We ran PET-MAD-S 1.6 (machine-learned potential) on tetragonal BeSO<sub>4</sub> in I-4 (biaxially strained by -2.4% in the (001) plane) and found that its V/N is 11.3 Å³ per atom. In the lab, unstrained BeSO4 (I-4) shows a volume of 11.59 Å³/atom (diffraction). We ran PBEsol on trigonal cesium rubidium palladium carbide CsRbPdC<sub>2</sub> in P3m1 and found that its V/N is 27.2 Å³ per atom. We ran r2SCAN on trigonal indium gallium nitride In<sub>2</sub>GaN<sub>3</sub> in P-3m1 and found that its V/N is 11.6 Å³ per atom. When 3R-CuRhO<sub>2</sub> is calculated with optB88-vdW, the V/N is 12.2 Å³ per atom. When it is measured, the volume is 11.71 Å³/atom (diffraction). We ran PET-OMAD-S (machine-learned potential) on ZrScCo4Si4 in Cmmm and found that its V/N is 13.2 Å³ per atom. We ran Stillinger-Weber (force field) on hexagonal CdS (pressure: 4.5 GPa) and found that its V/N is 23.2 Å³ per atom. As measured, CdS (P63mc) at ambient pressure has a volume of 25.12 Å³/atom (diffraction). We ran PBE on HfSiC2 in P-4m2 (+2% biaxial strain in the (001) plane) and found that its V/N is 13.6 Å³ per atom. When 3C-SiC in F-43m (-1% uniaxial strain along [110]) is calculated with PBE+D3 (remark: doubtful), the V/N is 10.3 Å³ per atom. Measurements on unstrained SiC (F-43m) find a volume of 10.35 Å³/atom (diffraction). We ran PET-OMAD-S (machine-learned potential) on Ti2AlN in P63/mmc (+2.4% biaxial strain in the (0001) plane) and found that its V/N is 13.3 Å³ per atom. When cubic magnesium silver antimonide MgAgSb in F-43m (pressure: 6 GPa) is calculated with PBEsol, the V/N is 21.0 Å³ per atom. As measured, MgAgSb (I-4c2) at ambient pressure has a volume of 22.27 Å³/atom (diffraction). We ran PET-OMAD-S (machine-learned potential) on cubic ordered Sr<sub>0.25</sub>Ca<sub>0.75</sub>S in Pm-3m and found that its V/N is 23.5 Å³ per atom. When L12 Ag<sub>3</sub>Mg is calculated with PET-OMAD-S (machine-learned potential), the V/N is 16.9 Å³ per atom. When it is measured, the volume is 17.34 Å³/atom (diffraction). When trigonal calcium zinc phosphide CaZn<sub>2</sub>P<sub>2</sub> in P-3m1 is calculated with LDA, the V/N is 17.8 Å³ per atom. Measurements on it find a volume of 19.31 Å³/atom (diffraction). We ran PBE on CuAl3 in I4/mmm and found that its V/N is 15.2 Å³ per atom. When Al is calculated with EAM (force field), the V/N is 16.6 Å³ per atom. When it is measured, the volume is 16.41 Å³/atom (diffraction). When chalcopyrite CuGaTe<sub>2</sub> is calculated with PET-OMAD-S (machine-learned potential), the V/N is 26.9 Å³ per atom. When cubic BN (biaxially strained by -0.5% in the (001) plane) is calculated with PBEsol, the V/N is 5.8 Å³ per atom. In the lab, unstrained BN (F-43m) shows a volume of 5.91 Å³/atom (diffraction). When rhombohedral indium fluoride InF<sub>3</sub> in R-3c is calculated with PBE, the V/N is 16.4 Å³ per atom. In the lab, it shows a volume of 15.19 Å³/atom (diffraction). We ran LDA on α-Mg and found that its V/N is 21.5 Å³ per atom. When it is measured, the volume is 23.79 Å³/atom (diffraction). We ran r2SCAN on tetragonal indium aluminum nitride In<sub>2</sub>AlN<sub>3</sub> in I-4m2 and found that its V/N is 13.7 Å³ per atom. We ran LDA on trigonal magnesium antimonide Mg<sub>3</sub>Sb<sub>2</sub> in P-3m1 (pressure: 3 GPa) and found that its V/N is 23.5 Å³ per atom. When Mg3Sb2 (P-3m1) at ambient pressure is measured, the volume is 26.18 Å³/atom (diffraction). We ran PET-OMAD-S (machine-learned potential) on rhombohedral lithium indium selenide LiInSe<sub>2</sub> in R-3m and found that its V/N is 21.1 Å³ per atom. We ran PET-OMAD-S (machine-learned potential) on B1 NaF and found that its V/N is 12.6 Å³ per atom. Experiment gives NaF (Fm-3m) a volume of 12.44 Å³/atom (303 K, diffraction). We ran PBEsol on tetragonal beryllium zinc sulfide BeZnS<sub>2</sub> in P-4m2 and found that its V/N is 16.5 Å³ per atom. When rock-salt CaSe in Fm-3m (at 4 GPa) is calculated with PBEsol+D3, the V/N is 23.4 Å³ per atom. When hexagonal cesium oxide CsO in P6<sub>3</sub>/mmc is calculated with PBEsol, the V/N is 24.2 Å³ per atom. Measurements on CsO (Immm) find a volume of 26.11 Å³/atom (diffraction). We ran PET-OMAD-S (machine-learned potential) on monoclinic Mg-Bi compound Mg<sub>3</sub>Bi<sub>2</sub> in C2/m and found that its V/N is 27.6 Å³ per atom. We ran r2SCAN+SOC on antifluorite Li<sub>2</sub>Se in Fm-3m (pressure: 6 GPa) and found that its V/N is 15.7 Å³ per atom. In the lab, Li2Se (Fm-3m) at ambient pressure shows a volume of 18.05 Å³/atom (diffraction). We ran PBE on zinc-blende CdSe in F-43m and found that its V/N is 29.9 Å³ per atom. When CdSe (P63mc) is measured, the volume is 28.05 Å³/atom (diffraction). We ran PBE on cubic potassium silver bromide KAg<sub>3</sub>Br<sub>4</sub> in Pm-3m and found that its V/N is 27.5 Å³ per atom. When Nowotny–Juza LiZnP is calculated with WC, the V/N is 15.4 Å³ per atom. Experimentally, LiZnP (F-43m) has a volume of 16.08 Å³/atom (diffraction). We ran PET-OMAD-S (machine-learned potential) on tetragonal ordered Ga<sub>0.25</sub>Al<sub>0.75</sub>Sb in P-4m2 and found that its V/N is 29.0 Å³ per atom.